Simulation summary

Compound	Space group	Case	Functional	Remark	Result	measured
TaAs	I41md	(100) surface, 8.6 Å film	DFT (PBEsol)	-	avg. NN distance r_NN 2.559 Å; geometric slab thickness excluding atomic radii 7.056 Å; minimum distance between any two atoms 2.430 Å	-
Janus SnSSe	P3m1	two-dimensional (2D) nanosheet, 3 layers	vdW-DF2	doubtful	conduction band minimum below the vacuum level 5.78 eV	-
hexagonal Rb3As (0001) surface	-	16.3 Å film	DFT-LDA	doubtful: it includes the strain energy of another functional's geometry	surface energy per unit area 0.25 J m-2	-
sinoite (Si2N2O)	-	-	PBE0@PBE	-	theoretical widest DOS gap near the Fermi level E_F 7.257 eV; theoretical HOMO-LUMO gap 7.257 eV	-
In3GaP4	Amm2	Ti substituting for In (site 2 of 2), 1 in 12	HSE06 hybrid DFT	doubtful	theoretical widest DOS gap near the Fermi level E_F 1.207 eV	In0.75Ga0.25P (P63mc): band gap 1.6 eV (nanostructure, 10 K, photoluminescence assigned to band-to-band emission)
monoclinic ordered W0.75Mo0.25S1.5Se0.5	Cm	-	MACE-MPA-0+D3(BJ) (machine-learned potential)	-	G_H 43.85 GPa; Hill Young's modulus E_H 107.6 GPa; Poisson's ratio (Voigt–Reuss–Hill average) 0.227	-
ZnSiCl6	-	two-dimensional (2D) nanosheet	DFT (PBE)	-	ionization potential (IP) 7.59 eV	-
cubic Fe (1 1 0) surface	Fm-3m	6.0 Å film	DFT-LDA	doubtful	theoretical band gap E_g 0.00 eV	bulk Fe (Im-3m): band gap 0 eV (a metal, no gap)
trigonal In6P3SbAs2 (10-10) surface	P31m	12.8 Å film	DFT (PBEsol)	-	conduction band minimum below the vacuum level 4.11 eV	-
GeSi3O8	C2/m	N substituting for O (site 1 of 3), 6.25% N	PBE+D3(BJ)	-	total spin moment per cell 1 Bohr magnetons; largest on-site spin moment 0.289 Bohr magnetons	-
triclinic ordered Al0.2In0.4Ga0.4Sb	P1	-	SevenNet-l3i5 (machine-learned potential)	-	isotropic aggregate V_P 3.309 km/s; transverse acoustic velocity v_T in polycrystalline form 1.750 km/s; θ_D from the mean sound velocity 182.7 K	-
trigonal ordered In0.5Ga0.5As	P3m1	neutral V_As (site 6 of 6), 36-atom cell, from the pure elements	MACE-MPA-0 (machine-learned potential)	-	ΔE_f 2.55 eV	-
tetragonal AlAs	I-4m2	neutral Cu_i, under +1.5% of biaxial strain in the (001) plane, 32-atom cell	PW91	-	theoretical widest DOS gap near the Fermi level E_F 1.138 eV; theoretical HOMO-LUMO gap 0.000 eV	undoped AlAs (F-43m): band gap 2.16 eV
Ba2MoWO8	I-4	-	PET-OMAD-S (machine-learned potential)	-	G_H 24.53 GPa; Hill Young's modulus E_H 64.76 GPa; C11 93.44 GPa; C12 55.24 GPa; C13 41.75 GPa; C33 80.70 GPa	-
orthorhombic CeTh2O6 (0 0 1) surface	Immm	17.5 Å film	r2SCAN meta-GGA	-	theoretical band gap E_g 1.96 eV	-
AgCuNiSn	Pmn21	(100) surface, 4.5 Å film	DFT-LDA	-	DOS near E_F (about ±0.2 eV) 0.569 states/eV per atom	-
InAlPAs	Pmm2	Te substituting for P, 1 in 8	DFT (PBE)	doubtful: it includes the strain energy of another functional's geometry	substitution energy E_sub 1.22 eV	-
quartz-type BeF2	P3121	Al_Be, 1 in 9	DFT (PBE)	-	total spin moment per cell 1 Bohr magnetons; largest on-site spin moment 0.091 Bohr magnetons	-
monoclinic ordered Hf0.2Zr0.4Ti0.4N	C2/m	Ta_Zr, 25% Ta	WC	-	DOS near E_F (about ±0.4 eV) 0.403 states/eV per atom	-
cubic Cr4NiZnSe8	F-43m	-	r2SCAN meta-GGA	doubtful: it includes the strain energy of another functional's geometry	heat of formation -0.76 eV per atom	-
monoclinic ordered Mg0.2Hg0.8S	Cm	Sb_Hg (site 1 of 4), 1 in 12	DFT (PBE)	-	theoretical widest DOS gap near the Fermi level E_F 0.261 eV; theoretical HOMO-LUMO gap 0.000 eV	-
tetragonal NbVO4 (1 1 0) surface	I41md	9.4 Å film	r2SCAN meta-GGA	-	ionization potential (IP) 5.67 eV	-
tetragonal ordered ZrGe0.5Si0.5O4	I-4	-	WC	-	theoretical widest DOS gap near the Fermi level E_F 3.830 eV; theoretical HOMO-LUMO gap 3.830 eV	-
triclinic AuRbIBr2	P-1	-	MS2	doubtful: the gap is so narrow that the bands may be inverted	electron effective mass 0.11 m₀	-
ordered InTe0.75S0.25	-	two-dimensional (2D) nanosheet	PBE0@PBE	doubtful	ionization potential (IP) 6.23 eV	-
ferroelectric TaLiO3	R3c	-	DFT (PBEsol)	-	mean high-frequency relative permittivity 5.189; mean long-wavelength refractive index 2.278; birefringence (n_e − n_o) 0.033	electronic permittivity 4.497 (single crystal, in the basal plane, 300 K, polarized infrared reflectivity), refractive index 2.176 (trigonal, at 633 nm), size of the birefringence 0.002 (at 632.8 nm)
trigonal AlGa2As2Sb	P3m1	Pb_Ga (next to 1 As and 3 Sb), 1 in 8	PET-OMat-S (machine-learned potential)	-	substitution energy E_sub 1.34 eV	-
tetragonal GeSi5	I-4m2	neutral Cu_i, 30-atom cell, Ge-rich	DFT (PBE)	doubtful: it includes the strain energy of another functional's geometry	ΔE_f 1.76 eV	-
orthorhombic Pd4Pt2Si3	Amm2	-	DFT (PBE)	doubtful: it includes the strain energy of another functional's geometry	heat of formation -0.68 eV per atom	-
trigonal CdPb2S2Se	P3m1	Ga_Cd, 1 in 4	SevenNet-0 (machine-learned potential)	-	substitution energy E_sub 0.34 eV	-
rhombohedral ordered Sc0.5Al0.5N	R-3m	Ga_Al, 1 in 7	DFT (PBEsol)	-	cell parameter a 3.044 Å; cell parameter along the c axis 14.71 Å; average nearest-neighbor distance at the 6-coordinate dopant site 2.132 Å; relative change in mean atomic volume 0.811 %	-
nevskite (BiSe)	-	neutral Bi_Se (site 3 of 3), 36-atom cell, Bi-rich	DFT-LDA	doubtful: it includes the strain energy of another functional's geometry	ΔE_f 0.08 eV	-